Simulation summary

Calculations on wurtzite cadmium sulfide (space group P6₃mc) (at the r2SCAN+rVV10 geometry) with r²SCAN+rVV10 with independent particles and HSE06's gap, at long wavelengths yield a refractive index (RI) of 2.28 and a birefringence Δn of 0.00684. Experimentally, it has a refractive index of 2.506 (greenockite, at 589 nm, anisotropic crystal) and a size of the birefringence of 0.014 (single crystal, at 550 nm).
With PET-MAD, harmonic, on a structure that the potential relaxed and DFT didn't, we obtain for zinc-blende GaN (space group F-43m) a νTO(Γ) of 550 cm-1. In the lab, it shows a zone-centre TO phonon of 553 cm⁻¹ (β).
Calculations on orthorhombic iridium diselenide (space group Pnma) with RPBE yield a volume of 20.7 Å³ per atom. Experimentally, it has a volume of 19.35 Å³/atom (diffraction).
Calculations on cubic trimanganese silicide (space group Fm3̄m) with DFT (r2SCAN) yield a unit-cell edge length a of 5.647 Å. As measured, it has a = 5.72 Å (cubic AlFe3-type, powder, 300 K, X-ray diffraction).
With BLYP, we obtain for MnP-type palladium monogermanide a volume of 17.9 Å³ per atom. In the lab, it shows a volume of 15.75 Å³/atom (diffraction).
Calculations on marcasite iron ditelluride (space group Pnnm) (structure from r2SCAN relaxation) with DD-RSH-CAM with spin-orbit coupling yield a computed bandgap of 0.84 eV. When it is measured, the band gap is 0.92 eV (thermal gap).
Calculations on trigonal Cs₃Bi₂I₆Cl₃ (space group P3̄m1) with LAK yield a ΔHf of -1.30 eV atom⁻¹.
Calculations on tetragonal tetraberyllium boride (space group P4/nmm) with DFT (r2SCAN) yield a volume of 7.8 Å³ per atom. Measurements on it find a volume of 8.00 Å³/atom (diffraction).
With hybrid DFT (HSE06), we obtain for cubic gallium molybdenum sulfide (GaMo₄S₈) (space group F4̄3m) a volume of 17.8 Å³ per atom. As measured, GaMo4S8 (F-43m) has a volume of 17.77 Å³/atom (diffraction).
With r²SCAN+rVV10, we obtain for TbMnO3 (space group Pnma) (remark: with HSE06's ε∞) a maximum Gamma-point phonon wavenumber with the LO-TO correction of 740 cm-1.
Calculations on zinc oxide with DFT (r2SCAN) yield a ΔHf of -1.63 eV atom⁻¹. Measurements on it find a formation enthalpy of -348.28 kJ/mol (298.15 K).
Calculations on orthorhombic rubidium antimonide (RbSb) (space group P2₁2₁2₁) with r²SCAN+rVV10 yield a unit-cell edge length a of 7.188 Å, a cell parameter along the b axis of 7.288 Å and a c lattice constant of 12.781 Å. Experimentally, RbSb (P212121) has a = 7.315, b = 7.197, c = 12.815 Å (on the paper's own axes).
Calculations on hexagonal cesium manganese bromide (space group P6₃/mmc) with vdW-DF-cx yield a m_spin(Mn) of 4.33 μ_B. As measured, it has an ordered moment of 3.5 μB (CsNiCl3 type, for Mn, 4.5 K).
With HSEsol, we obtain for face-centered cubic lead a volume of 29.7 Å³ per atom. As measured, Pb (Fm-3m) has a volume of 30.33 Å³/atom (diffraction).
With hybrid DFT (HSE06), we obtain for orthorhombic La₄FeSb₂S₁₀ (space group Pbcm) a ΔHf of -1.62 eV atom⁻¹.
With PBE+D3, we obtain for orthorhombic barium ruthenium oxide (Ba₄Ru₃O₁₀) (space group Cmce) a polycrystalline shear modulus G of 43.6 GPa, a tensile modulus (isotropic) of 115 GPa, a ν_iso of 0.317, an elastic tensor component C11 of 172 GPa, an elastic tensor component C12 of 74.7 GPa and an elastic tensor component C13 of 67.3 GPa.